Calculations on Hg8Cd23OsTe32 (space group P222) with r2SCAN+rVV10 yield a largest atomic moment of 1.00 μB, a magnetisation of 0.00 T and a lead of parallel spins over the best other order of -6 meV per magnetic atom. Calculations on the lithium iron titanium oxide Li5Fe3Ti2O10 (space group P-1, no. 2) with r2SCAN+U yield a largest atomic moment of 3.98 μB, a magnetisation of 0.00 T and a lead of parallel spins over the best other order of -1 meV per magnetic atom. Calculations on the calcium platinum hafnium oxide Ca23PtHf4O32 (space group Cmmm, no. 65) with r2SCAN yield a largest atomic moment of 1.24 μB, a magnetisation of 0.00 T and a lead of parallel spins over the best other order of -6 meV per magnetic atom. With r2SCAN+U, we obtain for CoTcAs2O6 (space group C2/c, no. 15) a largest atomic moment of 2.54 μB, a magnetisation of 0.00 T and a lead of parallel spins over the best other order of -39 meV per magnetic atom. With r2SCAN+rVV10, we obtain for the zirconium iron silicide Zr3Fe4Si4 (space group Immm, no. 71) a largest atomic moment of 2.19 μB, a magnetisation of 0.00 T, a size of the spin polarisation at Fermi level of 0.00 % and a lead of parallel spins over the best other order of -24 meV per magnetic atom. When GdCuSi (AlB2 type, P6/mmm) is measured, the saturation moment per atom is 2.3 μB. Calculations on the gadolinium copper silicide GdCuSi (space group P63/mmc, no. 194) with r2SCAN (remark: the magnetic order is undecided) yield a largest atomic moment of 7.08 μB, a magnetisation of 1.45 T, a size of the spin polarisation at Fermi level of 66 % and a lead of parallel spins over the best other order of 5 meV per magnetic atom. With r2SCAN, we obtain for Ni5Cu4 (space group P-3m1) (remark: the magnetic order is undecided) a largest atomic moment of 0.83 μB, a magnetisation of 0.41 T, a size of the spin polarisation at Fermi level of 62 % and a lead of parallel spins over the best other order of 1 meV per magnetic atom. With r2SCAN, we obtain for V6FeNi intermetallic (space group Pm-3, no. 200) a largest atomic moment of 1.48 μB, a magnetisation of 0.00 T, a size of the spin polarisation at Fermi level of 0.00 % and a lead of parallel spins over the best other order of -9 meV per magnetic atom. Calculations on VMnFe4Si2 (space group P4/mmm) with r2SCAN yield a largest atomic moment of 2.70 μB, a magnetisation of 0.00 T, a size of the spin polarisation at Fermi level of 0.00 % and a lead of parallel spins over the best other order of -17 meV per magnetic atom. Calculations on Fe2AlGe (space group Fm-3m) with r2SCAN yield a largest atomic moment of 1.16 μB, a magnetisation of 0.00 T, a size of the spin polarisation at Fermi level of 0.00 % and a lead of parallel spins over the best other order of -15 meV per magnetic atom. In the lab, MnGeO3 (R-3) shows an ordered moment of 4.6 μB (for Mn, at 4.2 K, by neutron diffraction, on a powder). Calculations on ilmenite-type MnGeO3 (space group R-3, no. 148) with r2SCAN yield a largest atomic moment of 4.10 μB, a magnetisation of 0.00 T and a lead of parallel spins over the best other order of -59 meV per magnetic atom. Calculations on CoAl31Bi16Sb16 (space group C2) with r2SCAN+rVV10 yield a largest atomic moment of 2.12 μB, a magnetisation of 0.01 T, a size of the spin polarisation at Fermi level of 75 % and a lead of parallel spins over the best other order of 9 meV per magnetic atom.